{"compound": "VNb₂B₆", "space_group": "R-3m", "method": "WC", "electronic density of states near the Fermi level (within about 0.4 eV) [states/eV per atom]": 0.410}
{"compound": "PtRhIr₂", "space_group": "I4/mmm", "method": "SevenNet-l3i5 (machine-learned potential)", "formation energy [eV per atom]": 0.01}
{"compound": "rock-salt caesium fluoride", "space_group": "Fm-3m", "method": "PBEsol", "V/N [Å3/atom]": 26.4, "experiment": "volume = 27.11 Å³/atom (diffraction)"}
{"compound": "NbZrC₂", "space_group": "P4/mmm", "system": "1 + 1 superlattice", "method": "r2SCAN", "ρ0λ along c [10⁻¹⁶ Ω m²]": 9.298}
{"compound": "CuAu-I AlGaAs₂", "method": "PBEsol on HSE06 bands+SOC", "μh (⊥ c, 300 K) [cm²/(V s)]": 224.8, "c-axis hole mobility at 300 K [cm²/(V s)]": 229.7, "hole mobility parallel to the applied stress at 300 K [cm²/(V s)]": 229.7, "μp (⊥ stress, avg., 300 K) [cm²/(V s)]": 224.8}
{"compound": "HfSiC₂", "space_group": "P3m1", "method": "LDA", "electron band mass [m_0]": 0.34}
{"compound": "zinc-blende ZnSe", "space_group": "F-43m", "system": "at 4 GPa", "method": "Stillinger-Weber (force field)", "V/N [Å3/atom]": 21.5, "experiment": "ZnSe (F-43m) at ambient pressure: volume = 22.76 Å³/atom (diffraction)"}
{"compound": "B2NAs", "space_group": "P-4m2", "system": "+2% biaxial strain in the (100) plane", "method": "GFN1-xTB (tight binding)", "V/N [Å3/atom]": 9.9}
{"compound": "rock-salt rubidium fluoride", "method": "PBE", "bulk modulus B [GPa]": 25, "experiment": "bulk modulus = 26.2 GPa (NaCl structure, 298 K, adiabatic)"}
{"compound": "Na2F", "space_group": "P-3m1", "method": "PBEsol", "remark": "doubtful", "ρ0λ along c [10⁻¹⁶ Ω m²]": 416.5}
{"compound": "CsCl-type CuY", "method": "PBEsol", "remark": "without LO-TO splitting", "maximum zone-center phonon frequency (no LO-TO splitting) [cm^-1]": 147}
{"compound": "yttrium thiophosphate (YPS₄)", "space_group": "I-4", "method": "PBEsol", "ρ_calc [g/cm3]": 3.113, "average nearest-neighbor distance [Å]": 2.170, "lattice constant a [Å]": 6.185, "unit cell dimension c [Å]": 6.920, "mean Y-site bond distance (CN = 4) [Å]": 2.728}
{"compound": "Sr₄S₃O", "space_group": "Pm-3m", "method": "PET-OMAD-S (machine-learned potential)", "remark": "doubtful: the cell and its end members may not have kept one structure", "ΔE_mix vs. Fm-3m SrO and Fm-3m SrS [meV per atom]": 156.3}
{"compound": "AuScGe", "space_group": "F-43m", "method": "PBEsol", "lowest zone-centre optic mode frequency (negative when imaginary) [cm^-1]": 167.4, "average lattice thermal conductivity at 300 K [W/m-K]": 14.89, "direction-averaged lattice contribution to the thermal conductivity at 300 K with every element isotopically pure [W/m-K]": 15.00}
{"compound": "c-boron monophosphide", "method": "GW (G0W0@PBE)", "calculated E_gap [eV]": 1.97, "experiment": "band gap = 2.0 eV (298 K)"}
{"compound": "CdZnS2", "space_group": "P63mc", "method": "PBEsol", "V/N [Å3/atom]": 21.9}
{"compound": "WTaGe₄", "space_group": "P4/mmm", "method": "PBEsol", "bulk modulus B [GPa]": 178}
{"compound": "ω-titanium", "method": "r2SCAN", "ρph(300 K) in the ab plane [μΩ-cm]": 58.00, "e-ph resistivity at 300 K (I ∥ c) [μΩ-cm]": 54.88, "λe-ph": 0.369, "electron MFP at 300 K [nm]": 3.791, "experiment": "Ti (P63/mmc): resistivity = 45.35 μΩ cm (single crystal, in the basal plane, 273 K), resistivity = 48 μΩ cm (single crystal, along c, 273 K), electron–phonon coupling constant = 0.38 (empirical, from tunnelling, Tc and specific heat)"}
{"compound": "hexagonal trisodium antimonide", "space_group": "P6₃/mmc", "method": "rSCAN", "direction-averaged hole mass mh (harmonic mean) [m_0]": 0.312}
{"compound": "TiAgPt2", "space_group": "P-6m2", "system": "on the lattice of TiAgAl2", "method": "vdW-DF2", "magnetic moment [μB/atom]": 0.11}
{"compound": "Au₃CsS₂", "space_group": "P-3m1", "method": "PBEsol", "θD from elastic constants [K]": 92.35}
{"compound": "Al₄As₃P", "space_group": "P-43m", "method": "PET-OMAD-S (machine-learned potential)", "V/N [Å3/atom]": 22.2}
{"compound": "NaCl-type sodium bromide", "method": "PBEsol", "remark": "without LO-TO splitting", "maximum zone-center phonon frequency (no LO-TO splitting) [cm^-1]": 138, "experiment": "NaBr (Fm-3m): highest zone-centre phonon = 135 cm⁻¹ (film, far-infrared transmission)"}
{"compound": "SrPb", "space_group": "Cmcm", "method": "LAK", "remark": "doubtful", "average Fermi velocity [10⁵ m/s]": 4.519}
{"compound": "B3 aluminum monophosphide", "method": "GFN1-xTB (tight binding)", "V/N [Å3/atom]": 21.5}
{"compound": "AlGa₂InP₄", "space_group": "P-42m", "method": "PBEsol", "ρ_calc [g/cm3]": 3.925, "average nearest-neighbor distance [Å]": 2.390, "lattice constant a [Å]": 5.546, "unit cell dimension c [Å]": 5.572, "mean P-site bond distance (CN = 4) [Å]": 2.407}
{"compound": "Al₅RhMo₂", "space_group": "P4/mmm", "method": "revPBE+SOC", "electronic density of states near the Fermi level (within about 0.2 eV) [states/eV per atom]": 0.736}
{"compound": "lanthanum hexaboride (LaB₆)", "space_group": "Pm-3m", "system": "+1% uniaxial strain along [001]", "method": "PBEsol+SOC", "electronic density of states near the Fermi level (within about 0.2 eV) [states/eV per atom]": 0.131}
{"compound": "GaAl2PAs2", "space_group": "P3m1", "method": "PBEsol", "formation energy [eV per atom]": -0.43}
{"compound": "KF", "space_group": "Fm-3m", "system": "+3% biaxial strain in the (001) plane", "method": "PBEsol", "ρ_calc [g/cm3]": 2.459, "average nearest-neighbor distance [Å]": 2.624, "minimum first-shell distance around F [Å]": 2.624, "largest F–ligand distance in the first coordination shell [Å]": 2.734, "strain along the (001) plane normal [%]": -1.170, "experiment": "unstrained KF (cubic, Fm-3m): density = 2.481 g/cm³"}
{"compound": "W₂CSi", "space_group": "P-6m2", "method": "PBEsol", "elastic modulus C13 [GPa]": 206.8, "elastic modulus C33 [GPa]": 594.4, "elastic modulus C44 [GPa]": 238.6, "Drude plasma energy ħω_p averaged over directions [eV]": 4.215, "in-plane Drude plasma frequency [eV]": 3.649, "c-axis Drude plasma frequency [eV]": 5.163}
{"compound": "CuScS₂", "space_group": "P3m1", "system": "+1.6% uniaxial strain along [0001]", "method": "PBEsol", "⟨ε⊥⟩ [%]": -0.426}